First-principles data

crystal & space group & system & theory & remark & result & experiment \\
\hline
Cl$_{3}$K$_{2}$Na & P$\bar{3}$m1 & biaxially strained by +2.4% in the (0001) plane & DFT (PBEsol) & - & ⟨ε$_{∞}$⟩ 2.376; n$_{∞}$ (orientational average) 1.542; Δn (n$_{e}$ − n$_{o}$) 0.000 & - \\
Mo2Se3Te & P3m1 & +1.2% biaxial strain in the (0001) plane & PBE+D3(BJ) & doubtful & ⟨ε$_{∞}$⟩ 15.71; n$_{∞}$ (orientational average) 3.963 & - \\
AlInO$_{6}$Sc$_{2}$ & R3 & at p = 6 GPa & r2SCAN+D3(BJ)-ATM & - & ⟨ε$_{∞}$⟩ 4.071; n$_{∞}$ (orientational average) 2.018; Δn (n$_{e}$ − n$_{o}$) -0.059 & - \\
beta-N$_{4}$Si$_{3}$ & - & initial structure: P63 & DFT-LDA & - & ⟨ε$_{∞}$⟩ 4.290; n$_{∞}$ (orientational average) 2.071; Δn (n$_{e}$ − n$_{o}$) 0.019 & electronic permittivity = 4, refractive index = 2.05 (β, at 589 nm, in the basal plane) \\
AlInN$_{2}$ & P3m1 & - & AM05 & doubtful & ⟨ε$_{∞}$⟩ 6.407; n$_{∞}$ (orientational average) 2.531 & - \\
rock-salt PbTe & - & - & DFT (PBEsol) & doubtful & ⟨ε$_{∞}$⟩ 30.36; n$_{∞}$ (orientational average) 5.510 & electronic permittivity = 32.8 (low temperature), refractive index = 5.73 (long-wavelength limit, n infinity) \\
BaClK$_{3}$Se$_{2}$ & P4/mmm & - & DFT (PBEsol) & doubtful & ⟨ε$_{∞}$⟩ 3.754; n$_{∞}$ (orientational average) 1.938 & - \\
ThSn2O6 & P-31m & - & DFT (PBEsol) & - & ⟨ε$_{∞}$⟩ 4.301; n$_{∞}$ (orientational average) 2.074; Δn (n$_{e}$ − n$_{o}$) -0.054 & - \\
LaH2F & P6/mmm & +2% uniaxial strain along [11-20] & DFT (PBE) & - & ⟨ε$_{∞}$⟩ 3.832 & - \\
SSeSn & C2/m & - & PBE+D3(BJ) & doubtful & ⟨ε$_{∞}$⟩ 10.36; n$_{∞}$ (orientational average) 3.218 & - \\
wurtzite AlSb & P6$_{3}$mc & -2.25% (10$\bar{1}$0) biaxial strain, out-of-plane dimension fixed & DFT (PBEsol) & doubtful & ⟨ε$_{∞}$⟩ 11.44 & unstrained AlSb (F-43m): electronic permittivity = 10.24 (300 K) \\
hawleyite (CdS) & - & biaxially strained by +3% in the (111) plane & RPBE+D3 & doubtful & ⟨ε$_{∞}$⟩ 6.074; n$_{∞}$ (orientational average) 2.465 & unstrained CdS (hawleyite, F-43m): refractive index = 2.5 (at 589 nm); unstrained CdS (zincblende, F-43m): electronic permittivity = 5.27 \\
AlBN$_{2}$ & P3m1 & - & DFT (PBE) & - & ⟨ε$_{∞}$⟩ 4.891; n$_{∞}$ (orientational average) 2.212; Δn (n$_{e}$ − n$_{o}$) 0.001 & - \\
Al$_{4}$As$_{3}$P & P$\bar{4}$3m & uniaxial strain ∥ [001]: -1% & DFT (PBEsol) & doubtful & ⟨ε$_{∞}$⟩ 9.216; n$_{∞}$ (orientational average) 3.036 & - \\
alpha-quartz SiO2 & P3221 & - & DFT (PBE) & - & ⟨ε$_{∞}$⟩ 2.507; n$_{∞}$ (orientational average) 1.583; Δn (n$_{e}$ − n$_{o}$) 0.011 & electronic permittivity = 2.4 (α-quartz), refractive index = 1.55 (quartz, rounded), size of the birefringence = 0.009 (quartz (amethyst), single crystal) \\
NaZnP & P4/nmm & -3% uniaxial strain along [001] & DFT (PBEsol) & doubtful & ⟨ε$_{∞}$⟩ 9.396 & - \\
CuAu-ordered GaInP2 & P-4m2 & +0.8% biaxial strain in the (001) plane & DFT (PBEsol) & doubtful & ⟨ε$_{∞}$⟩ 11.45 & - \\
CsCl-type ITl & - & - & DFT (PBE) & - & ⟨ε$_{∞}$⟩ 6.590 & ITl (Cmcm): electronic permittivity = 7.7 (square of refractive index, labelled sodium D line) \\
F$_{6}$MgZr & Fm$\bar{3}$m & - & DFT (PBE) & - & ⟨ε$_{∞}$⟩ 2.004; lowest optical-branch frequency at the BZ center (negative for an imaginary mode) 24.99 1/cm & - \\
corundum-type In2O3 & R-3c & -1% biaxial strain in the (0001) plane & DFT (PBE) & doubtful & ⟨ε$_{∞}$⟩ 5.136; n$_{∞}$ (orientational average) 2.266 & unstrained In2O3 (Ia-3): electronic permittivity = 3.95, refractive index = 2.0778 (at 643.8 nm, minimum-deviation prism) \\
Ba$_{2}$O$_{6}$PbZr & I4/m & - & DFT (PBEsol) & - & ⟨ε$_{∞}$⟩ 5.309; n$_{∞}$ (orientational average) 2.304; Δn (n$_{e}$ − n$_{o}$) 0.025; lowest optical-branch frequency at the BZ center (negative for an imaginary mode) 15.75 1/cm & - \\
cubic Rb$_{2}$Se & - & biaxially strained by +0.8% in the (110) plane & PBEsol+D3(BJ) & - & ⟨ε$_{∞}$⟩ 3.383; n$_{∞}$ (orientational average) 1.839 & - \\
wurtzite TeZn & - & - & DFT (PBEsol) & doubtful & ⟨ε$_{∞}$⟩ 8.746; n$_{∞}$ (orientational average) 2.957 & TeZn (F-43m): electronic permittivity = 7.3 (optical dielectric constant), refractive index = 2.76 (at 1240 nm, 298 K) \\
PbFCl-type BaClF & - & - & PBE+D4 & - & ⟨ε$_{∞}$⟩ 2.918; n$_{∞}$ (orientational average) 1.708; Δn (n$_{e}$ − n$_{o}$) -0.012 & refractive index = 1.64 (tetragonal, single value) \\
InSbSe$_{2}$Te & R3m & - & PBE+D3(BJ) & doubtful & ⟨ε$_{∞}$⟩ 25.79 & - \\
MgO$_{4}$Zn$_{3}$ & Amm2 & - & DFT (PBEsol) & doubtful & ⟨ε$_{∞}$⟩ 4.558; n$_{∞}$ (orientational average) 2.135 & - \\
AlAs & F$\bar{4}$3m & at the lattice parameters of AlP & RPBE+D4 & - & ⟨ε$_{∞}$⟩ 8.727; n$_{∞}$ (orientational average) 2.954; Δn (n$_{e}$ − n$_{o}$) 0.000 & unstrained AlAs (F-43m): electronic permittivity = 8.16 (300 K), refractive index = 2.97 (at 900 nm) \\
SSeSi & P3m1 & +1.5% [1$\bar{1}$00]/[0001] shear strain & DFT-LDA & - & ⟨ε$_{∞}$⟩ 8.990; n$_{∞}$ (orientational average) 2.998 & - \\
zinc-blende AsB & - & - & r2SCAN meta-GGA & - & ⟨ε$_{∞}$⟩ 9.317; n$_{∞}$ (orientational average) 3.052; Δn (n$_{e}$ − n$_{o}$) 0.000 & refractive index = 3.04 (zincblende, at 908 nm) \\
Hf$_{2}$S$_{8}$TiZr & P$\bar{4}$2m & - & DFT (PBEsol) & doubtful & ⟨ε$_{∞}$⟩ 17.36; n$_{∞}$ (orientational average) 4.167 & - \\
As$_{2}$Co$_{2}$TiZr & P$\bar{4}$m2 & - & BLYP & doubtful & ⟨ε$_{∞}$⟩ 19.99; n$_{∞}$ (orientational average) 4.471 & - \\
MoS$_{2}$Se$_{2}$W & P$\bar{6}$m2 & biaxially strained by +0.5% in the (0001) plane & PBE+D3(BJ) & doubtful & ⟨ε$_{∞}$⟩ 13.09 & - \\